Calculated properties

## Bi4As2Se3 (space group P-3m1)
r2SCAN+rVV10 results
volume: 28.1 Å^3/atom

## La2Mn6Rh7TiO24 (space group P1)
DFT-HSE06 results
volume: 10.5 Å^3/atom

## PbZrS3 (space group Pnma)
DFT-r2SCAN results
volume: 24.6 Å^3/atom
measured: volume 23.63 Å³/atom (diffraction)

## tetragonal HoAgTe2 (space group P-421m)
r2SCAN+rVV10 results
volume: 28.9 Å^3/atom

## monoclinic Mg8Hg7SiO16 (space group C2/m)
B3LYP results
volume: 13.7 Å^3/atom

## GaTaO4 (space group C2/m)
DFT-r2SCAN results
volume: 12.5 Å^3/atom

## wurtzite MgTe (space group P63mc)
r2SCAN+rVV10 results
volume: 33.5 Å^3/atom
measured: volume 33.00 Å³/atom (diffraction)

## tetragonal NiIr8 (space group I4/mmm)
DFT-r2SCAN results
volume: 13.9 Å^3/atom

## NaScS2 (space group R-3m)
DFT-r2SCAN results
volume: 20.0 Å^3/atom

## orthorhombic PdCrW2O8 (space group Cmmm)
DFT-r2SCAN results
volume: 11.1 Å^3/atom

## Ca8Y7Bi8GaSe32 (space group Cm)
DFT-r2SCAN results
volume: 28.9 Å^3/atom

## cubic Sc16NiCu32Ga15 (space group Im-3m), spin polarization neglected
DFT-r2SCAN results
volume: 14.4 Å^3/atom